Computed values

compound  space group  functional  volume per atom [Å3/atom]  observed
Li₂SiO₃ (dilithium metasilicate)  Cmc2₁, No. 36  optB88-vdW  9.9  volume 9.83 Å³/atom (298 K, diffraction)